Computed values

Calculations on BaSrH3Br in C2/m with r²SCAN (remark: without LO-TO splitting) yield an ω_max(Γ) of 1016 cm^-1.
With SevenNet-l3i5 (machine-learned potential), we obtain for Ta3Cr in P4/mmm (remark: without LO-TO splitting) an ω_max(Γ) of 233 cm^-1.
With r²SCAN, we obtain for NaSbSe2 in R-3m (biaxially strained by -1.5% in the (11-20) plane) (remark: without LO-TO splitting) an ω_max(Γ) of 195 cm^-1.
Calculations on CrNi2Pd in P4/mmm with r²SCAN (remark: without LO-TO splitting) yield an ω_max(Γ) of 266 cm^-1.
With GGA-PBEsol, we obtain for Sr2ScBiO6 in I4/m (remark: without LO-TO splitting) an ω_max(Γ) of 706 cm^-1.
With PET-OMat-S (machine-learned potential), we obtain for Ba3SrTa2O9 in P-3m1 (+2.4% biaxial strain in the (10-10) plane, other dimensions held) (remark: without LO-TO splitting) an ω_max(Γ) of 780 cm^-1.
Experiment gives unstrained HfSiO4 (I41/amd) a highest zone-centre phonon of 1022 cm⁻¹ (powder, Raman spectroscopy). Calculations on hafnon (hafnium orthosilicate) (+1.5% axial strain along [001] at fixed cross-section) with HSE (remark: without LO-TO splitting) yield an ω_max(Γ) of 1005 cm^-1.
With GGA-PBEsol, we obtain for Sn2GeSi5 in P3m1 (-1.6% biaxial strain in the (0001) plane) (remark: without LO-TO splitting) an ω_max(Γ) of 453 cm^-1.
Calculations on RuP4 (ruthenium tetraphosphide) in C2221 with LDA+U (remark: without LO-TO splitting) yield an ω_max(Γ) of 527 cm^-1.
Calculations on Ga3AlPAs3 in Pmm2 with r²SCAN (remark: without LO-TO splitting) yield an ω_max(Γ) of 418 cm^-1.
Calculations on Ta3S2 in I4/mmm with r²SCAN+rVV10 (remark: without LO-TO splitting) yield an ω_max(Γ) of 317 cm^-1.
With r²SCAN, we obtain for Cd2AsI in I-42d (remark: without LO-TO splitting) an ω_max(Γ) of 246 cm^-1.
With HSEsol, we obtain for Ti2ZnGe in P4/mmm (remark: without LO-TO splitting) an ω_max(Γ) of 348 cm^-1.
Calculations on Nb2Cr in I4/mcm with HISS (remark: without LO-TO splitting) yield an ω_max(Γ) of 228 cm^-1.
Calculations on RbIF6 in R-3 with r²SCAN (remark: without LO-TO splitting) yield an ω_max(Γ) of 567 cm^-1.
Calculations on Sc2S3 (scandium sesquisulfide) in Pbcn with HSE (remark: without LO-TO splitting) yield an ω_max(Γ) of 349 cm^-1.
Calculations on Ga3AlAs2Sb2 in Pmm2 (constrained to the Ga3AlP2Sb2 lattice) with GGA-PBEsol (remark: without LO-TO splitting) yield an ω_max(Γ) of 370 cm^-1.
Calculations on CdMg3S2Te2 in Pm with r²SCAN (remark: without LO-TO splitting) yield an ω_max(Γ) of 348 cm^-1.
Calculations on LaYAg2 in Fm-3m with PET-OMat-S (machine-learned potential) (remark: without LO-TO splitting) yield an ω_max(Γ) of 118 cm^-1.
In experiments on CuS (P63/mmc), the highest zone-centre phonon is 475 cm⁻¹ (film, Raman spectroscopy). Calculations on CuS (cupric sulfide) in Pmmn with DFT-LDA (remark: without LO-TO splitting) yield an ω_max(Γ) of 319 cm^-1.
With GGA-PBEsol, we obtain for Li3LuBr6 in R3 (remark: without LO-TO splitting) an ω_max(Γ) of 274 cm^-1.
With MACE-MPA-0 (machine-learned potential), we obtain for Mg4Bi2O in I4/mmm (remark: without LO-TO splitting) an ω_max(Γ) of 385 cm^-1.
With r²SCAN, we obtain for Nb3V2Cr in Cmmm (ε_biax = +3.6% in the (001) plane, all other strains zero) (remark: without LO-TO splitting) an ω_max(Γ) of 239 cm^-1.
Calculations on TaNbRuN3 in Amm2 with PET-OMAD-S (machine-learned potential) (remark: without LO-TO splitting) yield an ω_max(Γ) of 580 cm^-1.